Zn2MoO4(SeO3) [P21] (on the r2SCAN structure) was studied in r2SCANh, where its calculated band gap equals 5.05 eV. Within HSE06, corrected for spin-orbit coupling, monoclinic K₃Ta₂AsS₁₁ [Cc] is found to have a calculated band gap of 2.80 eV. As measured, it has an optical gap of 2.21 eV (powder, electronic absorption spectroscopy). Within B3LYP, trigonal PtSe₂ (platinum selenide) [P3̄m1] (remark: it relaxed far from the starting structure) is found to have a calculated band gap of 2.24 eV. In experiments on PtSe2 (1T, P-3m1), the band gap is 0.62 eV (film, bilayer, scanning tunneling spectroscopy). Within hybrid DFT (HSE06), diamond-cubic Ge [Fd-3m] is found to have a calculated band gap of 0.73 eV. Within B3LYP, rock salt LiCl is found to have a calculated band gap of 7.98 eV. Experimentally, it has a band gap of 9.5 eV (approximate, exciton absorption not clearly separated, optical absorption). Ba2HgS5 [Pnma] (on the r2SCAN+rVV10 structure) was studied in G₀W₀@r2SCAN, plus r2SCAN's shift by spin-orbit coupling, where its calculated band gap equals 3.25 eV. orthorhombic InBr (indium bromide) [Cmcm] was studied in hybrid DFT (HSE06), where its calculated band gap equals 1.76 eV. Measurements on it find a band gap of 2.13 eV (single crystal, 2 K, wavelength-modulated absorption). Within revPBE+D3, zinc-blende InP [F-43m] is found to have a calculated band gap of 0.79 eV. In experiments on InP (F-43m), the band gap is 1.35 eV (sphalerite, at Γ). Within BEEF-vdW, α-Bi2O3 [P21/c] is found to have a calculated band gap of 2.38 eV. Experiment gives Bi2O3 (P21/c) a band gap of 2.8 eV (approximate). YVO4 [I41/amd] was studied in optB86b-vdW, where its calculated band gap equals 2.90 eV. In the lab, YVO4 (I41/amd) shows a band gap of 3.7 eV (host lattice of activated phosphor). Within HSE06+D3, orthorhombic Ba₂BiInSe₅ (barium bismuth indium selenide) [Cmc2₁] is found to have a calculated band gap of 1.80 eV. When it is measured, the optical gap is 1.4 eV (powder, 298 K, diffuse reflectance). SrSeO4 [P21/c] was studied in HSE06+D3, where its calculated band gap equals 6.18 eV. tetragonal Ba₂ZrS₄ (barium zirconium sulfide) [I4/mmm] (on the r2SCAN+rVV10 structure) was studied in r2SCAN0, where its calculated band gap equals 2.26 eV. Within r2SCANh, NaH3Se2O6 [P21/c] is found to have a calculated band gap of 5.66 eV. In experiments on it, the optical gap is 4.95 eV (α, single crystal, 293 K, optical absorption edge). monoclinic GaTe [C2/m] (on the r2SCAN+rVV10 structure) was studied in B3LYP (remark: it relaxed far from the starting structure), where its calculated band gap equals 2.00 eV. In experiments on it, the band gap is 1.65 eV (room-temperature photoluminescence peak). orthorhombic PbB₄O₇ [Pmn2₁] was studied in vdW-DF3-opt2, where its calculated band gap equals 4.22 eV.